{"compound": "tetragonal GeS₂", "space_group": "I-42d", "method": "SOGGA", "volume per atom [Å³ per atom]": 22.9, "experiment": "volume 22.88 Å³/atom (diffraction)"}
{"compound": "MgCd2Zn3Te6", "space_group": "Pmm2", "method": "hybrid DFT (HSE06)", "volume per atom [Å³ per atom]": 31.8}
{"compound": "monoclinic ZrMo₂S₈ (zirconium molybdenum sulfide)", "space_group": "C2/m", "method": "r2SCAN+rVV10", "volume per atom [Å³ per atom]": 22.8}
{"compound": "Hf4Zn2Ga5", "space_group": "P2/m", "method": "SevenNet-l3i5 (machine-learned potential)", "volume per atom [Å³ per atom]": 17.8}
{"compound": "Cs2PtI6", "space_group": "Fm-3m", "system": "-0.75% biaxial strain in the (111) plane", "method": "optB88-vdW", "volume per atom [Å³ per atom]": 39.0, "experiment": "unstrained Cs2PtI6 (Fm-3m): volume 40.73 Å³/atom (diffraction)"}
{"compound": "tetragonal intermetallic Zr₂CoZn", "space_group": "P4/mmm", "method": "PET-OMat-S (machine-learned potential)", "remark": "not the ground state", "volume per atom [Å³ per atom]": 17.3}
{"compound": "monoclinic Na₂PdO₃ (sodium palladium oxide)", "space_group": "C2/m", "method": "DFT (PBEsol)", "volume per atom [Å³ per atom]": 11.1}
{"compound": "tetragonal Cs₂SI₂Br₄", "space_group": "I4/mmm", "method": "SCAN", "volume per atom [Å³ per atom]": 36.7}
{"compound": "In5Al3As4Sb4", "space_group": "R3m", "method": "DFT (PBEsol)", "volume per atom [Å³ per atom]": 29.2}
{"compound": "Mg4ZnCdO6", "space_group": "C2", "method": "PET-MAD-S 1.6 (machine-learned potential)", "volume per atom [Å³ per atom]": 10.1}
{"compound": "TiAl3-type InPd3", "space_group": "I4/mmm", "method": "DFT (PBEsol)", "volume per atom [Å³ per atom]": 15.7}
{"compound": "cubic LuB₁₂ (lutetium boride)", "space_group": "Fm-3m", "method": "PET-OMat-S (machine-learned potential)", "volume per atom [Å³ per atom]": 8.0}
{"compound": "CrB-type ScSi", "space_group": "Cmcm", "method": "WC", "volume per atom [Å³ per atom]": 17.7}
{"compound": "V6RuCo", "space_group": "Pm-3", "method": "DFT (r2SCAN)", "volume per atom [Å³ per atom]": 12.9}
{"compound": "Y2CuZn4Ga3", "space_group": "P-4m2", "system": "-2% biaxial strain in the (100) plane", "method": "SevenNet-0 (machine-learned potential)", "volume per atom [Å³ per atom]": 17.8}
{"compound": "rhombohedral Cd₃ZnS₃Se", "space_group": "R3m", "method": "PET-OMat-S (machine-learned potential)", "volume per atom [Å³ per atom]": 20.5}
{"compound": "monoclinic Ga₂Si₂O₇", "space_group": "C2/m", "system": "-3.6% [001] uniaxial strain", "method": "PET-OMat-S (machine-learned potential)", "volume per atom [Å³ per atom]": 10.6}
{"compound": "ScPtCo2", "space_group": "P4/mmm", "method": "hybrid DFT (HSE06)", "volume per atom [Å³ per atom]": 14.7}
{"compound": "orthorhombic MnGa₂SbO₈", "space_group": "Cmmm", "system": "under an applied pressure of 5 GPa", "method": "PET-OMat-S (machine-learned potential)", "volume per atom [Å³ per atom]": 10.5}
{"compound": "orthorhombic intermetallic CeRuCr", "space_group": "Imma", "method": "PET-OMat-S (machine-learned potential)", "remark": "not the ground state", "volume per atom [Å³ per atom]": 17.2}
{"compound": "hexagonal Ti₆PdSe₂ (titanium palladium selenide)", "space_group": "P-62m", "method": "HSEsol", "volume per atom [Å³ per atom]": 15.6}
{"compound": "Rh4CuZnGa2", "space_group": "P4/mmm", "system": "P4/mmm order with 33% unlike pairs", "method": "DFT (PBEsol)", "volume per atom [Å³ per atom]": 13.2}
{"compound": "tetragonal intermetallic YZn₂Sn₂", "space_group": "P4/nmm", "method": "HSEsol", "volume per atom [Å³ per atom]": 22.1}
{"compound": "LaY3Ag2", "space_group": "P4/mmm", "system": "+2.4% uniaxial strain along [110]", "method": "BEEF-vdW", "volume per atom [Å³ per atom]": 28.4}
{"compound": "NiCuAl", "space_group": "Imma", "system": "at 6 GPa", "method": "DFT (r2SCAN)", "volume per atom [Å³ per atom]": 11.9}
{"compound": "Sr2Zn4Ga3Sn", "space_group": "P-4m2", "system": "+1.2% biaxial strain in the (110) plane", "method": "PET-OMat-S (machine-learned potential)", "volume per atom [Å³ per atom]": 22.3}
{"compound": "orthorhombic intermetallic Ta₁₁W", "space_group": "Cmmm", "method": "MACE-MPA-0 (machine-learned potential)", "volume per atom [Å³ per atom]": 18.1}
{"compound": "monoclinic CaRuCuSi₂ (calcium ruthenium copper silicide)", "space_group": "C2", "method": "DFT (r2SCAN)", "volume per atom [Å³ per atom]": 16.5}
{"compound": "delafossite LaCuO₂", "system": "-3% equibiaxial strain in (11-20)", "method": "DFT (PBEsol)", "volume per atom [Å³ per atom]": 17.1, "experiment": "unstrained LaCuO2 (R-3m): volume 18.10 Å³/atom (diffraction)"}
{"compound": "orthorhombic AgSbS₂", "space_group": "Pnma", "system": "+0.5% equibiaxial strain in (010)", "method": "PET-OMat-S+D3(BJ) (machine-learned potential)", "volume per atom [Å³ per atom]": 22.9, "experiment": "unstrained AgSbS2 (C2/c): volume 23.17 Å³/atom (diffraction)"}
{"compound": "tetragonal CoNiP (cobalt nickel phosphide)", "space_group": "P4/nmm", "system": "+3% equibiaxial strain in (100)", "method": "WC", "volume per atom [Å³ per atom]": 10.9}
{"compound": "orthorhombic YIn₂Ga₂N₅ (yttrium indium gallium nitride)", "space_group": "Immm", "method": "DFT (PBEsol)", "volume per atom [Å³ per atom]": 11.7}